{"formula": "orthorhombic antiperovskite Sr3SiO (001)", "case": "film thickness 14.1 Å", "xc": "HSE12s", "calculated smallest direct gap [eV]": 0.343, "experiment": "Sr3SiO (Pnma): optical gap = 0.84 eV (from a Tauc plot for a direct gap, at room temperature, by diffuse reflectance, on a pressed powder)"}
{"formula": "K2CdSnS4", "sg": "I-42m", "case": "(001) surface, 10.1 Å film", "xc": "HSE06", "calculated smallest direct gap [eV]": 0.955}
{"formula": "Tl2TiCl2Br4 (001)", "sg": "C2/m, monoclinic", "case": "film thickness 11.7 Å", "xc": "HSE06", "calculated smallest direct gap [eV]": 2.843}
{"formula": "Cs2TlCl5 (100)", "sg": "I4mm, tetragonal", "case": "film thickness 11.6 Å", "xc": "HSE06", "calculated smallest direct gap [eV]": 3.628}
{"formula": "In2W3O12", "sg": "Pbcn", "case": "(100) surface, 13.5 Å film", "xc": "r2SCAN", "calculated smallest direct gap [eV]": 4.493}
{"formula": "Cs2Zn2STe2", "sg": "C2/m", "case": "(110) surface, 8.2 Å film", "xc": "r2SCAN", "calculated smallest direct gap [eV]": 2.723}
{"formula": "ZnTiO3 (010)", "sg": "Cmc2_1, orthorhombic", "case": "film thickness 20.5 Å", "xc": "r²SCAN+rVV10", "calculated smallest direct gap [eV]": 2.718, "experiment": "bulk ZnTiO3 (R-3): band gap = 3.1 eV"}
{"formula": "Pb2SeO4F2 (110)", "sg": "C2/c, monoclinic", "case": "film thickness 8.7 Å", "xc": "r²SCAN+rVV10", "calculated smallest direct gap [eV]": 3.949}
{"formula": "orthorhombic CaZrO3 (001)", "case": "film thickness 11.1 Å", "xc": "MS1", "calculated smallest direct gap [eV]": 4.431}
{"formula": "Cs2NbSeCl5 (100)", "sg": "I4mm, tetragonal", "case": "film thickness 10.9 Å", "xc": "HSE12", "calculated smallest direct gap [eV]": 3.088}
{"formula": "Mg3BN3 (110)", "sg": "P4/mmm, tetragonal", "case": "film thickness 4.4 Å", "xc": "HSE06", "calculated smallest direct gap [eV]": 2.405}
{"formula": "K4HgP2 (11-20)", "sg": "R-3m, rhombohedral", "case": "film thickness 11.2 Å", "xc": "PBE0@PBE", "calculated smallest direct gap [eV]": 1.857}
{"formula": "CoPSe (001)", "sg": "P2_13, cubic", "case": "film thickness 11.0 Å", "xc": "r2SCAN", "calculated smallest direct gap [eV]": 0.309}
{"formula": "KScSe2", "sg": "R-3m", "xc": "r2SCAN", "calculated smallest direct gap [eV]": 2.354}
{"formula": "BaAl2S4", "case": "(100) film, about 8 Å thick (on the ordered crystal's own axes), with O for the outermost S", "xc": "optB88-vdW", "calculated smallest direct gap [eV]": 3.028}
{"formula": "Ga3Al2P4Sb", "sg": "R3m", "case": "(11-20) surface, 7.9 Å film", "xc": "HISS", "calculated smallest direct gap [eV]": 2.087}
{"formula": "Mg2Cd3Se2Te3 (100)", "sg": "I-4m2, tetragonal", "case": "film thickness 8.9 Å", "xc": "HSE06", "calculated smallest direct gap [eV]": 2.396}
{"formula": "FrICl2", "sg": "R-3m, rhombohedral", "xc": "r2SCAN", "calculated smallest direct gap [eV]": 2.817}
{"formula": "SnGe3 (110)", "sg": "Pmm2, orthorhombic", "case": "H-passivated thin film, t = 10.6 Å", "xc": "r²SCAN+D3(BJ)-ATM", "calculated smallest direct gap [eV]": 1.201}
{"formula": "RbCaCO3F (11-20)", "sg": "P-6m2, hexagonal", "case": "film thickness 5.1 Å", "xc": "HSE12", "calculated smallest direct gap [eV]": 5.792}
{"formula": "GaSb", "sg": "R-3m", "xc": "r²SCAN+SOC", "remark": "doubtful: the gap is so narrow that the bands may be crossed or inverted", "calculated smallest direct gap [eV]": 0.138, "experiment": "GaSb (sphalerite, F-43m): band gap = 0.7 eV"}
{"formula": "LiMgH3", "sg": "R-3, rhombohedral", "xc": "PBEsol", "calculated smallest direct gap [eV]": 3.896}
{"formula": "Ba2SeH2 (10-11)", "sg": "P-3m1, trigonal", "case": "film thickness 17.3 Å", "xc": "SCAN+rVV10", "calculated smallest direct gap [eV]": 2.558}
{"formula": "Rb2MoO2S2 (001)", "sg": "C2/c, monoclinic", "case": "film thickness 12.7 Å", "xc": "MGGAC", "calculated smallest direct gap [eV]": 2.973}
{"formula": "Na4InBr5 (100)", "sg": "I4/m, tetragonal", "case": "film thickness 4.8 Å", "xc": "HSE06", "calculated smallest direct gap [eV]": 2.791}
{"formula": "CuAl2AsSe2 (100)", "sg": "I-4m2, tetragonal", "case": "film thickness 7.9 Å", "xc": "HSE12", "calculated smallest direct gap [eV]": 1.302}
{"formula": "CaInO2Cl", "sg": "C2/m", "case": "(100) surface, 16.2 Å film", "xc": "HSE06", "calculated smallest direct gap [eV]": 3.347}
{"formula": "Pb2CdO2I2", "sg": "C2/m, monoclinic", "xc": "HISS", "calculated smallest direct gap [eV]": 3.593, "hole mass (harmonic mean over directions) [m_e]": 1.000}
{"formula": "RbIrTe2 (11-20)", "sg": "R-3m, rhombohedral", "case": "film thickness 8.2 Å", "xc": "HSE06", "calculated smallest direct gap [eV]": 0.995}
{"formula": "Bi2Te3", "sg": "R3m", "case": "sheet, 3 layers", "xc": "r²SCAN+D4", "calculated smallest direct gap [eV]": 0.757, "experiment": "bulk Bi2Te3 (R-3m): smallest direct gap = 0.18 eV"}
{"formula": "Sn2PtSe6", "sg": "P-31m", "case": "sheet, 2 layers", "xc": "vdW-DF2", "calculated smallest direct gap [eV]": 1.225}
{"formula": "Ba2AuO2I", "sg": "R-3m", "xc": "sX-LDA", "calculated smallest direct gap [eV]": 3.519}